[DFT (PBEsol)] RbMg₄Sb₃ (P4/mmm, no. 123), -1% [001] uniaxial strain: electron effective mass m* = 0.36 m_e
[HSE06@PBE] zinc orthosilicate-II, -2% [001] uniaxial strain: calculated smallest direct gap = 4.771 eV; vs measured: unstrained Zn2SiO4 (willemite, R-3): band gap 5.4 eV
[HSE06 hybrid DFT] K2NiF4-type calcium orthosilicate, at 16 GPa: unit cell dimension a = 3.471 Å, unit cell dimension c = 11.39 Å, D_calc = 4.169 g/cm^3, mean NN distance = 1.892 Å, minimum distance from Si to its nearest neighbors = 1.736 Å, longest center-to-vertex distance in the Si coordination polyhedron = 1.790 Å; vs measured: Ca2SiO4 (I4/mmm) at ambient pressure: a = 3.564, c = 11.66 Å (powder); Ca2SiO4 (β, larnite, P21/c) at ambient pressure: density 3.338 g/cm³ (X-ray density)
[r2SCAN meta-GGA] Ga₃BiTe₂ (I4/mmm, no. 139): electronic DOS in a window of about ±0.2 eV centered on the Fermi energy = 0.344 states/eV per atom
[PBEsol0] LiYTi₂O₆ (R3, no. 146), +0.5% [112̄0] uniaxial strain: calculated smallest direct gap = 5.575 eV
[DFT-LDA] MnFeZn₂ (I4/mmm, no. 139), at 3 GPa: calculated energy band gap = 0.00 eV
[rigid-ion Morse (force field)] Sr₃ZrTi₂O₉ (P3̄m1, no. 164) (remark: without LO-TO splitting): ω_max(Γ) = 899 cm^-1
[GLLB-SC] spinel CdGa2O4 (Fd-3m), at 4 GPa: electron effective mass m* = 0.27 m_e
[r2SCAN meta-GGA] NaBe₄As₂P (C2/m, no. 12): E_form = -0.34 eV/atom
[MS1] Sc4AsTe4 (C2/m): E_form = -1.34 eV/atom
[rVV10] Cr₂MoTe₆ (C2/m, no. 12), in the unit cell of V₂MoTe₆ (remark: doubtful): total magnetic moment per atom = 0.39 μB per atom
[HSE06 hybrid DFT] Cu₂CaSiS₃Se (Cm, no. 8): calculated smallest direct gap = 2.977 eV
[PET-OMAD-S (machine-learned potential)] ferroelectric lithium metatantalate (R3c, no. 161), +2% [11̄00] uniaxial strain: E(ε) − E(0) = 2.475 meV per atom, uniaxial normal stress (compression negative) = 3.736 GPa
[vdW-DF3-opt2] HfZrPt₂Pd₄ (P4/mmm, no. 123), (110) biaxial strain, ε = -0.8% (remark: doubtful: the average over energy may be far from the value at the Fermi level itself, and can even change the other way): electronic DOS in a window of about ±0.2 eV centered on the Fermi energy = 0.291 states/eV per atom
[r²SCAN+rVV10] TlCrO₂Cl₂ (Pmm2, no. 25), ferromagnetic (010) planes stacked antiferromagnetically: total magnetic moment per atom = 0.00 μB per atom
[DFT (PBEsol)] SnGeO₄ (Cm, no. 8): E_form = -1.56 eV/atom